First-principles data

MACE-MPA-0 (machine-learned potential) gives MgCd2MnS4 (space group Pm) a mean atomic volume of 24.4 Å3/atom.
MACE-MPA-0 (machine-learned potential) predicts that Ru5Pt3 (space group No. 187) (under biaxial strain of -2% in the (0001) plane) has a mean atomic volume of 14.2 Å3/atom.
PBE gives NiSnNb2O8 (space group C2/m) (+0.5% biaxial strain in the (001) plane) a maximum site-projected spin moment of 1.578 μ_B, an E_strain of 0.274 meV per atom and a ⟨σ_∥⟩ (tension positive) of 0.891 GPa.
PBE+D3 predicts that LaBiAl2O6 (space group No. 125) (remark: doubtful: it includes the strain energy of another functional's geometry) has an energy difference ΔE with respect to the I-42m ordered configuration of 3.925 meV per atom.
PBEsol gives InGaNSb (space group No. 156) (under biaxial strain of -1% in the (0001) plane) a mean atomic volume of 21.2 Å3/atom.
RPBE gives PbSnTe2 (space group No. 166) a calculated lowest direct bandgap of 0.503 eV.
PBE predicts that Ga4Al3As7 (space group Cm) (Cm order with 48% unlike pairs) has a harmonic average of the effective mass of holes over crystal directions of 0.126 m0.
PBE predicts that an isolated sheet of CdHgBr4 (using the CdHgCl4 cell parameters) has a CBM depth below vacuum of 4.71 eV.
PBE gives InGa3O6 (space group No. 8) (remark: doubtful) a harmonic average of the effective mass of holes over crystal directions of 3.772 m0.
HSE06@PBE gives PbSe (space group No. 63) a calculated lowest direct bandgap of 1.246 eV. In the lab, PbSe (rocksalt, Fm-3m) shows a smallest direct gap of 0.29 eV (300 K).
SevenNet-l3i5 (machine-learned potential) gives orthorhombic NiSi (space group No. 62) (under biaxial strain of -1% in the (001) plane) an E_strain of 1.640 meV per atom and a ⟨σ_∥⟩ (tension positive) of -2.166 GPa.
rSCAN predicts that SnO2 (space group P63/mmc) has a calculated lowest direct bandgap of 2.017 eV. In experiments on SnO2 (tetragonal, P42/mnm), the band gap is 3.6 eV.
PBE predicts that marshite (CuI) has a lattice constant a of 6.079 Å, a mass per unit volume of 5.630 g/cm^3 and a nearest-neighbor distance averaged over all atoms of 2.632 Å. In the lab, it shows a = 6.051 Å (marshite, sphalerite type, 299 K, X-ray diffraction) and a density of 5.67 g/cm³ (cubic, 298 K).
PBE predicts that alpha-CdSO4 (space group Pmn21) has a calculated lowest direct bandgap of 3.224 eV.
MACE-MPA-0 (machine-learned potential) predicts that Al2SiO5 (space group No. 58) (under biaxial strain of -2.25% in the (001) plane) has a mean atomic volume of 10.7 Å3/atom. Measurements on unstrained Al2SiO5 (Pnnm) find a volume of 10.71 Å³/atom (295 K, diffraction).
PET-OMat-S (machine-learned potential) gives CdSnPBi (space group No. 160) a lowest zone-center optical phonon frequency (negative if imaginary) of 38.79 cm⁻¹.